Simulation summary

When W2TiS5Te (space group Cm) ((001)-plane biaxial strain: -1%) is calculated with rev-vdW-DF2, the E_strained − E_unstrained is 1.428 meV per atom and the mean in-plane stress σ∥ (positive = tensile) is -1.190 GPa.
When Bi2Te3O10 (space group C2/c) is calculated with DFT (PBEsol), the volume per atom is 16 Å³/atom.
We ran r2SCAN meta-GGA on Ti3Nb2Cr2 (space group C2/m) (cell parameters taken from Ti3Nb2Mo2) and found that its average DOS within approximately ±0.2 eV of the Fermi level is 1.406 states/eV per atom.
We ran DFT-LDA on Ir2Rh4Al3Sn3 (space group Pmmm) and found that its computed band-gap energy is 0.0 eV.
We ran PET-OMat-S (machine-learned potential) on KSbTe2 (space group R3m) (remark: without LO-TO splitting) and found that its highest Γ-point phonon frequency is 150 cm-1.
We ran PET-OMat-S (machine-learned potential) on V5Se2S2 (space group C2/m) and found that its volume per atom is 15 Å³/atom.
When Sr3RuFe2Se9 (space group P-3m1) is calculated with DFT (PBEsol) (remark: doubtful), the formation energy per atom is -0.7 eV atom⁻¹.
We ran HSE06 hybrid DFT on UPt2Sn (space group P6_3/mmc) ((0001)-plane biaxial strain: +1.6%) and found that its computed band-gap energy is 0.0 eV. When unstrained UPt2Sn (ZrPt2Al type, P63/mmc) is measured, the band gap is 0 eV (a metal, no gap).
When YCoZn4 (space group F-43m) is calculated with DFT (PBEsol), the computed band-gap energy is 0.3 eV.
When LiCaLuF6 (space group P3) is calculated with RS-DDH, the computed band-gap energy is 12.5 eV.
When ScAuSn (space group Pnma) is calculated with DFT (PBEsol), the volume per atom is 20 Å³/atom. Measurements on ScAuSn (F-43m) find a volume of 22.04 Å³/atom (diffraction).
When SnSbF5 (space group P1) (cell parameters taken from GeSbF5) is calculated with r2SCAN+rVV10, the computed band-gap energy is 4.3 eV.
We ran DFT (PBEsol) on FeCo2Pt4Ni (space group P2/m) and found that its magnetization M is 1.1 Bohr magnetons per atom.
We ran DFT-LDA on HfSi5C3Ge3 (space group P3m1) (remark: doubtful: it includes the strain energy of another functional's geometry) and found that its formation energy per atom is 0.2 eV atom⁻¹.
We ran r2SCAN meta-GGA on ScAgV2O7 (space group C2) (under uniaxial strain of -2.4% in the [100] direction) and found that its E_strained − E_unstrained is 2.284 meV per atom and its axial stress under uniaxial loading (tensile positive) is -2.058 GPa.
When a sheet of TiSn2Se6 (in-plane strain: +2%, biaxial) is calculated with DFT (PBEsol), the average DOS within approximately ±0.2 eV of the Fermi level is 0.239 states/eV per atom, the E_strained − E_unstrained is 7.104 meV per atom and the mean in-plane 2D stress (positive = tensile) is 1.373 N/m.
When SbAsTe3 (space group C2/m) is calculated with PET-OMAD-S+D3(BJ) (machine-learned potential), the wavenumber of the lowest-lying optical phonon at the Brillouin zone centre (negative if imaginary) is 38.59 cm-1.
When BaAu (space group Pm-3m) is calculated with r2SCAN meta-GGA, the formation energy per atom is -0.8 eV atom⁻¹.
When HoFe3Zn2 (space group P6/mmm) is calculated with r2SCAN meta-GGA, the magnetization M is 1.8 Bohr magnetons per atom.
When Tl2Cu2ZrSe4 (space group C2/m) (+1% biaxial strain in the (001) plane) is calculated with HSE06 hybrid DFT, the computed lowest direct bandgap is 1.005 eV.
We ran WC on a sheet of MgCl2 (in-plane strain: +1%, biaxial) and found that its directional harmonic mean hole mass ⟨1/mh*⟩⁻¹ is 1.003 m0, its E_strained − E_unstrained is 1.143 meV per atom and its mean in-plane 2D stress (positive = tensile) is 0.457 N/m.
When Al6N3P2As (space group Pmm2) is calculated with vdW-DF-C09 (remark: doubtful: it includes the strain energy of another functional's geometry), the formation energy per atom is -0.7 eV atom⁻¹.
When BaSbAs2 (space group C2/m) (external pressure of 1 GPa) is calculated with HSE06 hybrid DFT, the computed band-gap energy is 0.0 eV.
We ran DFT (PBEsol) on Ti4Co2AgIn4 (space group P2/m) ((001)-plane biaxial strain: -1.2%) and found that its E_strained − E_unstrained is 3.136 meV per atom and its mean in-plane stress σ∥ (positive = tensile) is -2.379 GPa.
When ordered Mg0.25Cd0.25Hg0.5Se (space group I-42m) is calculated with DFT (PBEsol) (remark: doubtful: the gap is so narrow that the bands may be inverted), the directional harmonic mean hole mass ⟨1/mh*⟩⁻¹ is 0.081 m0.
When Cd2HgZnSe4 (space group Pm) is calculated with Stillinger-Weber (force field), the wavenumber of the lowest-lying optical phonon at the Brillouin zone centre (negative if imaginary) is 61.99 cm-1.
We ran DFT (PBEsol) on MnFe5Pt6 (space group Cmmm) (remark: not the ground state) and found that its formation energy per atom is -0.2 eV atom⁻¹.
We ran r2SCAN meta-GGA on UPd2Ge2 (space group I4/mmm) (remark: not the ground state) and found that its computed band-gap energy is 0.0 eV.
When Cd2As2O7 (space group P-1) (on the lattice of Mg2As2O7) is calculated with r2SCAN meta-GGA, the directional harmonic mean hole mass ⟨1/mh*⟩⁻¹ is 2.130 m0 and the median of the optical transition energies is 10.11 eV.
We ran HSE06 hybrid DFT on Cs2TiF2Br4 (space group C2/m) and found that its threshold energy for strong absorption (10 per micrometer) is 3.115 eV, its power reflection coefficient at 589 nm is 9.175 %, its index of refraction at 589 nm is 1.869, its extinction coefficient at 589 nm is 0.000, its index of refraction at 193 nm is 1.434 and its extinction coefficient at 193 nm is 0.199.
When SrCuO6I (space group P-31c) ((0001)-plane biaxial strain: -1%) is calculated with r2SCAN meta-GGA (remark: doubtful: the average over energy may be far from the value at the Fermi level itself, and can even change the other way), the average DOS within approximately ±0.4 eV of the Fermi level is 0.552 states/eV per atom.
We ran PET-OMAD-S (machine-learned potential) on Cd2Mg2SSe3 (space group P3m1) and found that its wavenumber of the lowest-lying optical phonon at the Brillouin zone centre (negative if imaginary) is 29.86 cm-1.